We ran rSCAN on SnS2 (Fd-3m) and found that its volume is 23.6 Å³ per atom.
We ran MACE-MPA-0 (machine-learned potential) on Al5NAs2Sb2 (R3m) and found that its volume is 23.0 Å³ per atom.
When RuAgF6 (ruthenium silver fluoride) (R-3) is calculated with PET-OMat-S (machine-learned potential), the volume is 16.5 Å³ per atom.
When In2ZnGeO6 (P-3m1) is calculated with BEEF-vdW, the volume is 13.7 Å³ per atom.
When CSe2 (R-3c) is calculated with r2SCAN+rVV10, the volume is 28.9 Å³ per atom.
We ran PBEsol on the Ta-W compound Ta3W13 (Amm2) (under uniaxial strain of +1% in the [010] direction) and found that its volume is 16.1 Å³ per atom.
When LaCo2B2 (lanthanum cobalt boride) (I4/mmm) (under uniaxial strain of +1.5% in the [001] direction) is calculated with PBEsol, the volume is 12.9 Å³ per atom.
We ran HISS+SOC on the Pt-Rh-Ni-Al compound PtRhNiAl3 (P4mm) (under uniaxial strain of -2.4% in the [110] direction) and found that its volume is 12.9 Å³ per atom.
When Cr4CoRh (F-43m) is calculated with PBEsol, the volume is 11.5 Å³ per atom.
When Pb3HgS4 (lead mercury sulfide) (P4/mmm) is calculated with BLYP, the volume is 28.1 Å³ per atom.
We ran r2SCAN-L on Sr2Zn3Al5 (P-4m2) (+1.5% biaxial strain in the (110) plane) and found that its volume is 21.2 Å³ per atom.
When Cr3Au5 (Cmmm) (at 6 GPa) is calculated with PBEsol (remark: not the ground state), the volume is 15.7 Å³ per atom.
In experiments on C2H5Cl (P21/c) at ambient pressure, the volume is 11.05 Å³/atom (120 K, diffraction). When C2H5Cl (P21/c) (at a pressure of 2 GPa) is calculated with LDA, the volume is 7.9 Å³ per atom.
We ran PBEsol on NiCuO6 (nickel copper oxide) (R-3) and found that its volume is 8.6 Å³ per atom.
When CrFe3Te4 (chromium iron telluride) (P-43m) (-3% biaxial strain parallel to (001)) is calculated with r2SCAN (remark: doubtful), the volume is 24.4 Å³ per atom.
When Pd3Cd (P63/mmc) is calculated with OFR2, the volume is 15.6 Å³ per atom.